Calculated properties

Crystal, Space group, System, Method, Remark, Result, experimental value
Ge2Sb2Te5 (GST-225), Cm, "(010) surface, 6.0 Å thick", PET-MAD-S 1.6 (machine-learned potential), -, surface energy 0.08 J/m², -
Pd4Ag5Sn3, P3m1, -, PBEsol, -, density 10.77 g/cm³; mean distance to the nearest neighbour 2.750 Å; lattice constant a 4.580 Å; lattice constant c 11.22 Å; mean distance from Pd to its 8 nearest neighbours 2.789 Å, -
wurtzite MgO, P63mc, "N substituting for O, 2.78% N", r²SCAN+rVV10, -, net spin moment of the cell 1 μB; largest spin moment on one atom 0.613 μB, -
TaNbN2, Cmc21, "(110) surface, 12.3 Å film", r2SCAN, -, mean distance to the nearest neighbour 2.151 Å; distance between the film's outermost nuclei 11.25 Å; shortest distance between two atoms 1.983 Å, -
chalcopyrite cadmium tin arsenide, I-42d, "Al-on-Cd substitution, Al doping level: 25%", r2SCAN, -, lattice constant a 6.112 Å; lattice constant c 12.03 Å; mean distance from the doped site to its 4 nearest neighbours 2.481 Å; change in volume per atom -1.134 %, -
Sc6MgCdC2, Fm-3m, "In-on-Mg substitution, sublattice concentration 1/4", PBE, doubtful, density of states within about 0.4 eV of the Fermi level 0.872 states/eV per atom, -
SrBr2, Pnma, -, PBE, -, volume 36.3 Å³ per atom, volume 37.65 Å³/atom (diffraction)
Li2NbBiO6, R-3, "Sn-on-Bi substitution, sublattice concentration 1/4", RPBE, doubtful: it includes the strain energy of another functional's geometry, substitution energy -1.08 eV, -
Ta3NbN4O4, Cm, "Mo-on-Ta substitution (site 1 of 3), sublattice concentration 1/12", PBEsol, "doubtful: differences from other cells or methods may come from unequal k-meshes, smearings or other settings", largest spin moment on one atom 0.361 μB, -
CoCrS2Br2, Pmm2, "two-dimensional crystal, 1-layer", rVV10, doubtful, density of states within about 0.2 eV of the Fermi level 0.205 states/eV per atom; spin polarisation near the Fermi level 48.71 %, -
quaternary Heusler VFeCoAl(110) surface, -, 8.0 Å thick, PBEsol, -, mean distance to the nearest neighbour 2.358 Å; distance between the film's outermost nuclei 6.437 Å; shortest distance between two atoms 2.286 Å, -
W2RuIrO8, Cmm2, "neutral Ir antisite on the W site (site 2 of 2), 24-atom host supercell", PBEsol, "doubtful: the average over energy may be far from the value at the Fermi level itself, and can even change the other way", density of states within about 0.4 eV of the Fermi level 0.304 states/eV per atom, -
anti-CdCl2-type caesium oxide(11-20) surface, -, 10.3 Å thick, HSE06@PBE, -, calculated smallest direct gap 2.127 eV, "bulk Cs2O (R-3m): smallest direct gap 2.2 eV (powder, 4.2 K, optical absorption)"
MnFe2CoNi2, P2/m, "(001) surface, 18.3 Å film", WC, -, net magnetic moment 2.01 μB per atom, -
Sc5GaN6, P-3m1, "neutral vacancy on the Sc sublattice (site 3 of 3), 48-atom supercell, elemental reference states", SevenNet-l3i5 (machine-learned potential), -, formation energy 7.65 eV, -
Ta2AsP(100) surface, Imm2, 5.0 Å thick, PBEsol, -, work function 4.74 eV, -
MgZnRh4O8, F-43m, -, LDA (VWN), doubtful: it includes the strain energy of another functional's geometry, energy of mixing from ZnRh2O4 and MgRh2O4 in the Fd-3m structure -1.795 meV/atom, -
ScCu2InO4, C2/m, -, PBEsol, -, shear modulus (Hill average) 38.76 GPa; Young's modulus (Hill average) 106.4 GPa; Poisson's ratio (Hill average) 0.373; longitudinal speed of sound in a polycrystal 5.883 km/s; transverse speed of sound in a polycrystal 2.650 km/s, -
LaYTaNbO8, C2, -, PBEsol, -, mean distance from Nb to its 4 nearest neighbours 1.898 Å; mean distance from Ta to its 4 nearest neighbours 1.911 Å, -
TiPdSi2, Pmc21, -, r2SCAN, -, calculated band gap 0.00 eV, -
ZrNb3C4, R-3m, -, WC, -, density of states within about 0.4 eV of the Fermi level 0.341 states/eV per atom, -
GaAlO3(11-20) surface, R-3, 7.3 Å thick, PW91, -, ionization potential 7.15 eV, -
wurtzite InP, P63mc, "(10-10) surface, 7.1 Å film", LDA, -, electron affinity 4.19 eV, InP (F-43m): electron affinity 4.4 eV (approximate value)
InS, R3m, -, PBE+D3(BJ), -, calculated band gap 0.71 eV, "InS (orthorhombic, Pnnm): band gap 2.07 eV (4.2 K)"
Ge4SSe2Te, Pm, -, LDA, -, calculated widest gap near the Fermi level 0.396 eV; calculated gap between filled and empty levels 0.396 eV, -
ScInSi2O7, C2, "neutral vacancy on the O sublattice (site 4 of 4), 33-atom host supercell", r2SCAN, -, calculated widest gap near the Fermi level 2.994 eV; calculated gap between filled and empty levels 2.994 eV, -
VNbC2, P-6m2, "N-on-C substitution, sublattice concentration 1/18", PBEsol, -, substitution energy -2.31 eV, -
AlB3N4, Pm, "neutral H in an interstitial position, 32-atom supercell, elemental reference states", rev-vdW-DF2, -, formation energy 2.86 eV, -
In4AlGaN6, Cm, "neutral native N interstitial, 36-atom supercell, elemental reference states", PBE, -, formation energy 2.98 eV, -
GeSiO4(100) surface, Cmmm, 9.2 Å thick, PBE0@PBE, -, electron affinity 4.17 eV, -
Ga3PAs2, Pmm2, "Si-on-As substitution (site 3 of 3), sublattice concentration 1/8", PBEsol, -, lattice constant a 3.939 Å; lattice constant b 11.87 Å; lattice constant c 5.549 Å; mean distance from the doped site to its 4 nearest neighbours 2.377 Å; change in volume per atom -0.624 %, -
FeSe (iron(II) selenide), P63/mmc, "(11-20) surface, 7.4 Å thick", PBEsol, -, calculated band gap 0.00 eV, -